First-principles data

CeGa (Cmcm) / LDA / density of electronic states g(E) within roughly 0.2 eV on either side of the Fermi level: 3.739 states/eV per atom / Fermi-surface average of v_F: 0.768 10⁵ m/s / electron spin polarization in an energy window around E_F: 56.96 % / largest single-site spin moment (m_max): 0.546 Bohr magnetons
ordered GeSe0.5Te0.5 (Cm), (001) plane strained biaxially by +1.5% / PBEsol / calculated minimum direct energy gap: 0.405 eV
ordered Cd0.75Mg0.25S0.25Se0.75 (P3m1) / PBEsol (remark: doubtful) / mean high-frequency relative permittivity: 6.650 / direction-averaged n(0): 2.579
C6H5BrN2 (P-1) / r²SCAN+D3(BJ) / crystallographic density D_x: 1.810 g/cc / average nearest-neighbor distance: 1.183 Å / a: 6.423 Å / length of lattice vector b: 7.589 Å / length of lattice vector c: 8.173 Å / average distance from the Br site to its first coordination shell: 2.085 Å
RbMoTeO6 (P-31c) / r²SCAN / enthalpy of formation: -1.73 eV atom⁻¹
WTaMoRu5 intermetallic (Cm) / r²SCAN / density of electronic states g(E) within roughly 0.2 eV on either side of the Fermi level: 0.837 states/eV per atom
AgCuBi2O2Se2 (P-4m2) / AM05 (remark: doubtful: it includes the strain energy of another functional's geometry) / enthalpy of formation: -0.61 eV atom⁻¹
RbCrS2O8 (P-3) / PBEsol+DMFT / largest paramagnetic-state d-shell local moment at long times: 2.948 Bohr magnetons / largest instantaneous d-electron local moment: 3.080 Bohr magnetons
NaIF6 (R-3m) / HSE06 (remark: doubtful: it includes the strain energy of another functional's geometry) / enthalpy of formation: -1.75 eV atom⁻¹
potassium sodium plutonium chloride KNaPuCl6 (Cm), (001) plane strained biaxially by +1% / PBEsol / mean atomic volume: 29.2 Å³ per atom
ScAuGa intermetallic (P-62m) / LDA (remark: doubtful: it includes the strain energy of another functional's geometry) / enthalpy of formation: -0.80 eV atom⁻¹
Li2BaSiSTeSe2 (Cm) / r²SCAN / mean atomic volume: 26.1 Å³ per atom
Zr4Ti4CuAg3 intermetallic (I4mm) / r²SCAN+SOC / enthalpy of formation: -0.05 eV atom⁻¹
Ti4CN (Cmmm) / PBEsol / density of electronic states g(E) within roughly 0.2 eV on either side of the Fermi level: 0.569 states/eV per atom
KCdCl2Br (P4/mmm) / BLYP / θ_D^el: 190.0 K
LaY3Ge2Mo2O16 (C2), +3% biaxial strain in the (010) plane / SOGGA11-X / calculated electronic band gap: 5.78 eV
skippenite (Bi2Se2Te), [0001] axis strained uniaxially by +2.4% / HSEsol / calculated minimum direct energy gap: 1.413 eV / optical transition energy (median): 2.885 eV [measured: unstrained Bi2Se2Te (alloy, R-3m): band gap = 0.25 eV (ARPES at 10-80 K)]
Zr6SiP2 (P-62m) / r²SCAN / C33: 229.6 GPa / C44: 90.44 GPa / Poisson's ratio (Voigt–Reuss–Hill average): 0.259 / longitudinal sound speed in the polycrystalline material: 6.328 km s⁻¹ / polycrystalline transverse sound velocity: 3.609 km s⁻¹ / θ_D^el: 447.0 K
VReFe4 intermetallic (F-43m) / vdW-DF2 (remark: doubtful) / mean atomic volume: 12.5 Å³ per atom
rubidium silver carbide RbAgC2 (P4/mmm) / HSE06 / C33: 247.1 GPa / C44: 1.97 GPa / Poisson's ratio (Voigt–Reuss–Hill average): 0.292
cubic potassium niobium oxide, under uniaxial strain of +3% in the [001] direction, other dimensions fixed / DD-PBE0 / calculated minimum direct energy gap: 3.285 eV / optical transition energy (median): 6.187 eV
MgZnGa intermetallic (I4mm) / MS0 (remark: doubtful: it relaxed to a cell whose proportions differ from the given one's by over 8%) / enthalpy of formation: -0.06 eV atom⁻¹
tetracobalt nitride (Pm-3m) / PBEsol+SOC / net spin moment: 1.25 μB per atom
Co2NiSn (P4/mmm) / PBEsol / enthalpy of formation: 0.01 eV atom⁻¹
Ga2S2ClI (Pmm2) / r²SCAN+rVV10 (remark: doubtful) / hole effective mass m_h* harmonically averaged over directions: 0.473 m0
ordered Zr1.5Ti1.5Pb (P-6m2) / r²SCAN / crystallographic density D_x: 8.299 g/cc / average nearest-neighbor distance: 3.063 Å / a: 6.184 Å / length of lattice vector c: 5.024 Å / mean bond length between the Pb site and its 12 nearest neighbours: 3.094 Å
PdAu intermetallic (R-3m), (11-20) plane strained biaxially by +3% / EAM (force field) / mean atomic volume: 16.3 Å³ per atom
indium bismuth telluride In4BiTe3 (I4/mmm) / OFR2 (remark: doubtful: it includes the strain energy of another functional's geometry) / enthalpy of formation: -0.28 eV atom⁻¹
Cu3TaS3Te (R3m), [1-100] axis strained uniaxially by -2% / HSE06 / calculated minimum direct energy gap: 3.084 eV / hole effective mass m_h* harmonically averaged over directions: 0.596 m0 / E_strained − E_unstrained: 1.737 meV atom⁻¹ / uniaxial stress σ (positive in tension): -1.012 GPa
scandium indium aluminum antimonide ScIn2Al2Sb5 (R3m) / PET-OMAD-S (machine-learned potential) / bulk modulus: 46 GPa
lead metaantimonate (P-31m), under uniaxial strain of +1.5% in the [1-100] direction, other dimensions fixed / PBEsol / low-frequency dielectric constant: 17.4
rocksalt rubidium fluoride (Fm-3m), [110] axis strained uniaxially by +1% / HSEsol / calculated minimum direct energy gap: 7.737 eV [measured: unstrained RbF (NaCl structure, Fm-3m): band gap = 10.3 eV]